{"formula": "BaBiO3", "sg": "Pm-3m", "xc": "DFT-r2SCAN", "lattice parameter a [Å]": 4.375, "density [g/cm3]": 7.821, "average nearest-neighbor distance [Å]": 2.369, "minimum distance from O to its nearest neighbors [Å]": 2.187, "maximum first-shell O–neighbour separation r_max [Å]": 2.187, "observed": "BaBiO3 (orthorhombic): density = 7.88 g/cm³"}
{"formula": "intermetallic TaTiIr10", "sg": "Pmmm", "case": "biaxially strained by -1% in the (001) plane", "xc": "DFT-r2SCAN", "lattice parameter a [Å]": 3.831, "b [Å]": 3.837, "c lattice constant [Å]": 11.74, "density [g/cm3]": 20.69, "average nearest-neighbor distance [Å]": 2.703, "minimum distance from Ti to its nearest neighbors [Å]": 2.690}
{"formula": "FeSbSe", "sg": "P21/c", "case": "-2.4% biaxial strain in the (001) plane", "xc": "DFT-r2SCAN", "lattice parameter a [Å]": 6.053, "b [Å]": 5.950, "c lattice constant [Å]": 6.238, "density [g/cm3]": 8.217, "average nearest-neighbor distance [Å]": 2.355, "minimum distance from Fe to its nearest neighbors [Å]": 2.288, "observed": "unstrained FeSbSe (arsenopyrite type, P21/c): density = 7.65 g/cm³ (298 K, X-ray density)"}
{"formula": "InAlBi2", "sg": "Fdd2", "xc": "DFT-PBEsol", "lattice parameter a [Å]": 9.250, "b [Å]": 9.265, "c lattice constant [Å]": 12.99, "density [g/cm3]": 6.681, "average nearest-neighbor distance [Å]": 2.790}
{"formula": "intermetallic Sc5Ag4Zn", "sg": "P4/mmm", "xc": "DFT-r2SCAN", "lattice parameter a [Å]": 3.380, "c lattice constant [Å]": 17.18, "density [g/cm3]": 6.105, "average nearest-neighbor distance [Å]": 2.934, "minimum distance from Zn to its nearest neighbors [Å]": 2.889, "maximum first-shell Zn–neighbour separation r_max [Å]": 2.889}
{"formula": "SiSe2", "sg": "P-3m1", "xc": "r²SCAN+D3(BJ)", "lattice parameter a [Å]": 3.478, "density [g/cm3]": 4.791, "average nearest-neighbor distance [Å]": 2.460, "observed": "SiSe2 (phase not stated): density = 3.665 g/cm³"}
{"formula": "Zn3Cd5S8 (zinc cadmium sulfide)", "sg": "Pm", "xc": "DFT-HSE06", "lattice parameter a [Å]": 7.026, "b [Å]": 4.021, "c lattice constant [Å]": 13.42, "density [g/cm3]": 4.519, "average nearest-neighbor distance [Å]": 2.428, "angle β between the conventional lattice vectors a and c [°]": 100.4}
{"formula": "Zr5Se4", "sg": "I4/m", "xc": "DFT-r2SCAN", "lattice parameter a [Å]": 10.45, "c lattice constant [Å]": 3.662, "density [g/cm3]": 6.408, "average nearest-neighbor distance [Å]": 2.776, "minimum distance from Se to its nearest neighbors [Å]": 2.762, "maximum first-shell Se–neighbour separation r_max [Å]": 2.882}
{"formula": "intermetallic CoNi2Pd", "sg": "P4/mmm", "case": "biaxially strained by +1% in the (001) plane", "xc": "DFT-PBEsol", "lattice parameter a [Å]": 2.589, "c lattice constant [Å]": 6.924, "density [g/cm3]": 10.12, "average nearest-neighbor distance [Å]": 2.466, "minimum distance from Co to its nearest neighbors [Å]": 2.425, "maximum first-shell Co–neighbour separation r_max [Å]": 2.589}
{"formula": "hübnerite (MnWO4)", "xc": "DFT-r2SCAN", "lattice parameter a [Å]": 4.787, "b [Å]": 5.754, "c lattice constant [Å]": 5.004, "density [g/cm3]": 7.297, "average nearest-neighbor distance [Å]": 1.894, "angle β between the conventional lattice vectors a and c [°]": 91.09, "observed": "a = 4.824, b = 5.75, c = 4.99 Å (on the paper's own axes), density = 7.15 g/cm³ (huebnerite)"}
{"formula": "C6H8N2O2", "sg": "P21/c", "case": "at 1.5 GPa", "xc": "HSE06+D3", "lattice parameter a [Å]": 3.835, "b [Å]": 8.727, "c lattice constant [Å]": 8.688, "density [g/cm3]": 1.632, "average nearest-neighbor distance [Å]": 1.160, "minimum distance from C to its nearest neighbors [Å]": 1.082, "observed": "C6H8N2O2 (P21/c): a = 3.997, b = 8.918, c = 8.925 Å (single crystal, 173 K, single-crystal X-ray diffraction, on the paper's own axes)"}
{"formula": "intermetallic RhCo7", "sg": "P-6m2", "case": "biaxially strained by +2.4% in the (11-20) plane", "xc": "DFT-r2SCAN", "lattice parameter a [Å]": 5.107, "c lattice constant [Å]": 4.157, "density [g/cm3]": 9.329, "average nearest-neighbor distance [Å]": 2.456, "minimum distance from Rh to its nearest neighbors [Å]": 2.469, "maximum first-shell Rh–neighbour separation r_max [Å]": 2.569}
{"formula": "Hf4ZrSnN8 (hafnium zirconium tin nitride)", "sg": "Amm2", "case": "under uniaxial strain of -2.4% in the [010] direction", "xc": "DFT-r2SCAN", "lattice parameter a [Å]": 10.57, "b [Å]": 3.026, "c lattice constant [Å]": 10.35, "density [g/cm3]": 10.40, "average nearest-neighbor distance [Å]": 2.139, "minimum distance from Sn to its nearest neighbors [Å]": 2.138}
{"formula": "C18H10Te4", "sg": "P-1", "case": "under 4.5 GPa", "xc": "r²SCAN+D3(BJ)", "lattice parameter a [Å]": 6.422, "c lattice constant [Å]": 8.114, "density [g/cm3]": 3.580, "average nearest-neighbor distance [Å]": 1.281, "minimum distance from H to its nearest neighbors [Å]": 1.075, "maximum first-shell H–neighbour separation r_max [Å]": 1.088}
{"formula": "WIrO4 (tungsten iridium oxide)", "sg": "Cmmm", "case": "biaxially strained by +1% in the (100) plane", "xc": "DFT-r2SCAN", "lattice parameter a [Å]": 6.518, "b [Å]": 6.772, "c lattice constant [Å]": 3.074, "density [g/cm3]": 10.77, "average nearest-neighbor distance [Å]": 1.976, "minimum distance from W to its nearest neighbors [Å]": 1.921}
{"formula": "Cs2SnGeI6", "sg": "R3m", "xc": "DFT-PBEsol", "lattice parameter a [Å]": 8.461, "c lattice constant [Å]": 41.57, "density [g/cm3]": 4.712, "average nearest-neighbor distance [Å]": 3.201, "minimum distance from Sn to its nearest neighbors [Å]": 3.037, "maximum first-shell Sn–neighbour separation r_max [Å]": 3.078}
{"formula": "θ-Al2O3", "sg": "C2/m", "case": "+2.4% uniaxial strain along [100]", "xc": "DFT-HSE06", "lattice parameter a [Å]": 12.08, "b [Å]": 2.892, "c lattice constant [Å]": 5.577, "density [g/cm3]": 3.582, "average nearest-neighbor distance [Å]": 1.786, "minimum distance from O to its nearest neighbors [Å]": 1.753, "observed": "Al2O3 (C2/m): a = 11.854, b = 2.904, c = 5.622 Å (neutron powder diffraction, on the paper's own axes); unstrained Al2O3 (θ, C2/m): density = 3600 kg/m³, or 3.6 g/cm³ (approximate value)"}
{"formula": "1T-HfSe2", "case": "under uniaxial strain of +4.5% in the [1-100] direction", "xc": "HSE06+D3", "lattice parameter a [Å]": 3.856, "c lattice constant [Å]": 6.284, "density [g/cm3]": 7.087, "average nearest-neighbor distance [Å]": 2.662, "minimum distance from Se to its nearest neighbors [Å]": 2.662, "maximum first-shell Se–neighbour separation r_max [Å]": 2.704, "observed": "unstrained HfSe2 (P-3m1): a = 3.742, c = 6.153 Å (powder X-ray diffraction), density = 7.46 g/cm³"}
{"formula": "Ca2Ir4ZnSi3 (calcium iridium zinc silicide)", "sg": "P-4m2", "xc": "DFT-r2SCAN", "lattice parameter a [Å]": 4.120, "c lattice constant [Å]": 9.942, "density [g/cm3]": 9.825, "average nearest-neighbor distance [Å]": 2.548}
{"formula": "intermetallic Ba2Pt3CuSn4", "sg": "P-4m2", "xc": "DFT-r2SCAN", "lattice parameter a [Å]": 4.751, "c lattice constant [Å]": 10.68, "density [g/cm3]": 9.638, "average nearest-neighbor distance [Å]": 2.875, "minimum distance from Sn to its nearest neighbors [Å]": 2.698, "maximum first-shell Sn–neighbour separation r_max [Å]": 2.726}
{"formula": "C20H13Br2P", "sg": "P-1", "xc": "HSE06+D3", "lattice parameter a [Å]": 9.489, "b [Å]": 10.08, "c lattice constant [Å]": 10.66, "density [g/cm3]": 1.721, "average nearest-neighbor distance [Å]": 1.205, "observed": "a = 9.481, b = 10.101, c = 10.694 Å (single crystal, 170 K, single-crystal X-ray diffraction, on the paper's own axes)"}
{"formula": "TaNb4As5 (tantalum niobium arsenide)", "sg": "R-3m", "case": "under 6 GPa", "xc": "DFT-r2SCAN", "lattice parameter a [Å]": 3.692, "c lattice constant [Å]": 44.53, "density [g/cm3]": 8.787, "average nearest-neighbor distance [Å]": 2.587, "As-site bond length averaged over the 6 nearest neighbours [Å]": 2.598}
{"formula": "Ga6AsSb5", "sg": "R3", "xc": "DFT-r2SCAN", "lattice parameter a [Å]": 7.390, "c lattice constant [Å]": 21.12, "density [g/cm3]": 5.495, "average nearest-neighbor distance [Å]": 2.573}
{"formula": "intermetallic Fe5Sn", "sg": "P-3m1", "xc": "DFT-PBEsol", "lattice parameter a [Å]": 4.086, "c lattice constant [Å]": 5.149, "density [g/cm3]": 8.877, "average nearest-neighbor distance [Å]": 2.423, "minimum distance from Fe to its nearest neighbors [Å]": 2.364, "maximum first-shell Fe–neighbour separation r_max [Å]": 2.918}
{"formula": "intermetallic Nb2Co3Pb", "sg": "P63/mmc", "xc": "DFT-PBE", "lattice parameter a [Å]": 5.108, "c lattice constant [Å]": 7.937}
{"formula": "FePSe", "sg": "P21/c", "xc": "DFT-HSE06", "lattice parameter a [Å]": 5.651, "b [Å]": 5.680, "c lattice constant [Å]": 5.721, "density [g/cm3]": 6.500, "average nearest-neighbor distance [Å]": 2.277, "angle β between the conventional lattice vectors a and c [°]": 112.7, "observed": "density = 6.2 g/cm³ (arsenopyrite type, 298 K, X-ray density)"}
{"formula": "intermetallic La2Ir5PtCd", "sg": "Cm", "case": "under 20 GPa", "xc": "DFT-r2SCAN", "lattice parameter a [Å]": 9.499, "b [Å]": 5.443, "c lattice constant [Å]": 6.128, "density [g/cm3]": 16.21, "average nearest-neighbor distance [Å]": 2.638, "minimum distance from La to its nearest neighbors [Å]": 2.912}
{"formula": "Ba2La2ZnW2O12", "sg": "R-3", "xc": "DFT-HSE06", "lattice parameter a [Å]": 5.699, "c lattice constant [Å]": 27.52, "density [g/cm3]": 7.579, "average nearest-neighbor distance [Å]": 2.059}
{"formula": "2H-TaSe2", "sg": "P63/mmc", "xc": "r²SCAN+D3(BJ)", "lattice parameter a [Å]": 3.447, "c lattice constant [Å]": 12.97, "density [g/cm3]": 8.428, "average nearest-neighbor distance [Å]": 2.591, "minimum distance from Se to its nearest neighbors [Å]": 2.591, "maximum first-shell Se–neighbour separation r_max [Å]": 2.591, "observed": "a = 3.436 Å (powder XRD), density = 8.669 g/cm³ (2H)"}
{"formula": "intermetallic Y2TaCo2", "sg": "Immm", "xc": "DFT-r2SCAN", "remark": "doubtful", "lattice parameter a [Å]": 3.811}
{"formula": "Ge3Cl2Br4", "sg": "P-3m1", "case": "+1.2% biaxial strain in the (0001) plane", "xc": "r²SCAN+rVV10", "lattice parameter a [Å]": 4.000, "c lattice constant [Å]": 18.30, "density [g/cm3]": 3.985, "average nearest-neighbor distance [Å]": 2.762, "minimum distance from Ge to its nearest neighbors [Å]": 2.695, "maximum first-shell Ge–neighbour separation r_max [Å]": 2.818}
{"formula": "Zr2Al3", "sg": "Fdd2", "case": "-3% biaxial strain in the (001) plane", "xc": "DFT-r2SCAN", "lattice parameter a [Å]": 9.298, "b [Å]": 13.52, "c lattice constant [Å]": 5.672, "density [g/cm3]": 4.907, "average nearest-neighbor distance [Å]": 2.686, "minimum distance from Al to its nearest neighbors [Å]": 2.598, "observed": "Zr2Al3 (Fdd2): a = 9.601, b = 13.91, c = 5.578 Å (on the paper's own axes); unstrained Zr2Al3 (Fdd2): density = 4.7 g/cm³ (X-ray density)"}